Calculated properties

When CsRbSiBrI5 [Imm2, #44] (+1.6% biaxial strain in the (001) plane) is calculated with r²SCAN, the maximum distance from Rb to its first-shell neighbors is 4.138 Å and the strain perpendicular to the (001) plane is -1.732 %.
When AlBN2 [P3m1, #156] (-1% biaxial strain in the (0001) plane) is calculated with HSE06@PBE, the calculated smallest valence-to-conduction band gap at the same k-point is 6.631 eV.
When ordered ZnSe0.5S0.25Te0.25 [Pm, #6] (-0.75% biaxial strain in the (010) plane) is calculated with PBE, the calculated smallest valence-to-conduction band gap at the same k-point is 0.923 eV.
We ran CHGNet 0.3.0 (machine-learned potential) on Ba2MnVO6 [Pmm2] (+1.5% biaxial strain in the (001) plane) and found that its volume is 13.7 Å3/atom.
When NbP [P-6m2, #187] (-2.25% biaxial strain in the (10-10) plane, other dimensions held) is calculated with WC+SOC, the calculated bandgap is 0.00 eV. Measurements on unstrained NbP (non-centrosymmetric tetragonal, I41md) find a band gap of 0 eV (metallic, no gap).
When TaNbMo [P3m1, #156] (on the lattice of TaWMo) is calculated with WC+SOC, the near-Fermi-level density of states (DOS, window half-width ≈ 0.2 eV) is 0.891 states/eV per atom and the avg. Fermi velocity vF is 4.880 10⁵ m/s.
When wurtzite GaSb is calculated with PW91, the minimum optical phonon frequency ω_min at the Γ point (imaginary modes negative) is 39.79 1/cm.
We ran HSE03 on Sr2ZrTiO6 [P4/mmm] (at 6 GPa) and found that its calculated smallest valence-to-conduction band gap at the same k-point is 3.519 eV.
When ordered W0.8Mo0.2 [C2/m, #12] is calculated with BLYP, the calculated bandgap is 0.00 eV.
When BP [F-43m, #216] (on the lattice of BAs) is calculated with PBE+D3(BJ), the calculated smallest valence-to-conduction band gap at the same k-point is 3.219 eV. In the lab, BP (F-43m) shows a smallest direct gap of 4.25 eV (film, photo- and electroreflectance).
When ZnHfO3 [R3c, #161] (+1% biaxial strain in the (11-20) plane) is calculated with PBEsol, the calculated bandgap is 3.36 eV.
We ran PBE on ordered Cd0.75Zn0.25Se0.5Te0.5 [P3m1, #156] (-1.5% uniaxial strain along [0001]) (remark: doubtful: the gap is so narrow that the bands may be crossed or inverted) and found that its calculated bandgap is 0.12 eV.